Simulation summary

According to r²SCAN, a neutral S-site vacancy (site 2 of 2) in La5AgS8 [I-4] (28-atom supercell) has a computed widest band gap in the vicinity of the Fermi level of 1.288 eV and a computed E_gap (HOMO-LUMO) of 1.288 eV. At the r²SCAN+D3(BJ) level, substitutional Si on the Al site (next to 1 As and 3 P) in ordered In0.5Al0.5P0.75As0.25 [P3m1] (1 out of 8) (remark: doubtful: the moment doesn't fit the electron count, so bands are partly filled on this k-mesh) shows a computed widest band gap in the vicinity of the Fermi level of 0.496 eV and a computed E_gap (HOMO-LUMO) of 0.000 eV. According to HSE, substitutional S on the Cl site in a sheet of CoO8Cl2 (1 out of 6) has a computed widest band gap in the vicinity of the Fermi level of 3.208 eV, a computed E_gap (HOMO-LUMO) of 0.564 eV, a total magnetization of the cell of 10 Bohr magnetons and a largest atomic spin magnetic moment of 2.809 Bohr magnetons. According to HSE, ordered Sc0.25In0.25Al0.5N [Pmm2] has a computed widest band gap in the vicinity of the Fermi level of 2.883 eV and a computed E_gap (HOMO-LUMO) of 2.883 eV. At the revTPSS level, substitutional Bi on the Sn site (site 2 of 2) in ordered Mg0.5Hg0.5SnP2 [I-4] (1 out of 8) shows a computed widest band gap in the vicinity of the Fermi level of 0.222 eV and a computed E_gap (HOMO-LUMO) of 0.000 eV. According to GGA-PBEsol, ordered Hg0.4Zn0.6S0.8Se0.2 [Cm] has a computed widest band gap in the vicinity of the Fermi level of 0.605 eV and a computed E_gap (HOMO-LUMO) of 0.605 eV. According to evGW0@r²SCAN, ScAg3As2O7N [Cm] (pair in the far arrangement) (remark: doubtful) has a computed widest band gap in the vicinity of the Fermi level of 1.555 eV and a computed E_gap (HOMO-LUMO) of 1.555 eV. According to DD-RSH-CAM, neutral antisite P on the Al sublattice in ordered In0.75Al0.25P0.75Sb0.25 [Cm] (32-atom supercell) has a computed widest band gap in the vicinity of the Fermi level of 0.400 eV and a computed E_gap (HOMO-LUMO) of 0.400 eV. At the DFT-LDA level, substitutional As on the Se site (site 4 of 4) in Ga3Se2S [P3m1] (1 out of 12) shows a computed widest band gap in the vicinity of the Fermi level of 0.332 eV and a computed E_gap (HOMO-LUMO) of 0.000 eV. According to HSE, substitutional N on the O site (5-fold site) in Rb3FeO3 [C2/m] (1 out of 12) has a computed widest band gap in the vicinity of the Fermi level of 1.825 eV, a computed E_gap (HOMO-LUMO) of 1.825 eV, a total magnetization of the cell of 1 Bohr magnetons and a largest atomic spin magnetic moment of 3.850 Bohr magnetons. At the r²SCAN+D3(BJ)-ATM level, a neutral Al-site vacancy (site 2 of 2) in ordered Ga0.4Al0.6As [C2] (40-atom supercell) shows a computed widest band gap in the vicinity of the Fermi level of 1.296 eV and a computed E_gap (HOMO-LUMO) of 0.085 eV. At the HSE level, substitutional Mn on the Na site (site 2 of 2) in Na2YInI6 [R3] (1 out of 6) shows a computed widest band gap in the vicinity of the Fermi level of 1.787 eV, a computed E_gap (HOMO-LUMO) of 1.419 eV, a total magnetization of the cell of 4 Bohr magnetons and a largest atomic spin magnetic moment of 4.238 Bohr magnetons. In experiments on K2HN3C3O3 (Cmcm), the optical gap is 4.94 eV (UV absorption cut-off edge). According to GGA-PBEsol, K2HN3C3O3 [Cmcm] has a computed widest band gap in the vicinity of the Fermi level of 4.390 eV and a computed E_gap (HOMO-LUMO) of 4.390 eV. At the SCAN level, substitutional N on the S site in ordered BeS0.5Te0.5 [I-42d] (1 out of 8) shows a computed widest band gap in the vicinity of the Fermi level of 2.382 eV and a computed E_gap (HOMO-LUMO) of 0.000 eV. According to PBE0, SnGe2SiSe8 [P2] has a computed widest band gap in the vicinity of the Fermi level of 3.336 eV and a computed E_gap (HOMO-LUMO) of 3.336 eV. As measured, undoped NiMoO4 (P2/c) has a band gap of 1.7 eV (polycrystal, 295 K, optical reflectance edge). At the HISS level, substitutional Re on the Mo site in wolframite-type nickel molybdate (1 out of 4) (remark: not the ground state; doubtful) shows a computed widest band gap in the vicinity of the Fermi level of 2.091 eV. According to r²SCAN, substitutional S on the N site in LiMgBN2 [I-4m2] (1 out of 18) has a computed widest band gap in the vicinity of the Fermi level of 2.814 eV and a computed E_gap (HOMO-LUMO) of 0.000 eV. At the HSE level, I substituting for Te in Bi2O2Te [I4/mmm] (1 in 5) shows a computed widest band gap in the vicinity of the Fermi level of 0.588 eV and a computed E_gap (HOMO-LUMO) of 0.000 eV. According to DSH, ordered Ag3Ta0.5Nb0.5Te4 [P-4m2] has a computed widest band gap in the vicinity of the Fermi level of 2.095 eV and a computed E_gap (HOMO-LUMO) of 2.095 eV. At the r²SCAN+rVV10 level, Sn5Ge3Si6 [P1] shows a computed widest band gap in the vicinity of the Fermi level of 0.233 eV and a computed E_gap (HOMO-LUMO) of 0.233 eV. At the HISS level, substitutional Bi on the Te site (4-fold site) in BaMgTe2O7 [Ama2] (1 out of 12) (remark: doubtful: the cell isn't fully relaxed) shows a computed widest band gap in the vicinity of the Fermi level of 3.072 eV, a computed E_gap (HOMO-LUMO) of 1.780 eV, a total magnetization of the cell of 1 Bohr magnetons and a largest atomic spin magnetic moment of 0.169 Bohr magnetons. According to DD-r²SCANH, TiSi4C5 [Imm2] has a computed widest band gap in the vicinity of the Fermi level of 2.171 eV and a computed E_gap (HOMO-LUMO) of 2.171 eV. According to HSE, Cl substituting for C in Al4CO4 [Cmc21] (1 in 4) has a computed widest band gap in the vicinity of the Fermi level of 1.451 eV, a computed E_gap (HOMO-LUMO) of 1.364 eV, a total magnetization of the cell of 1 Bohr magnetons and a largest atomic spin magnetic moment of 0.052 Bohr magnetons. At the mBJ level, SnGe4O9 [C2] shows a computed widest band gap in the vicinity of the Fermi level of 4.430 eV and a computed E_gap (HOMO-LUMO) of 4.430 eV.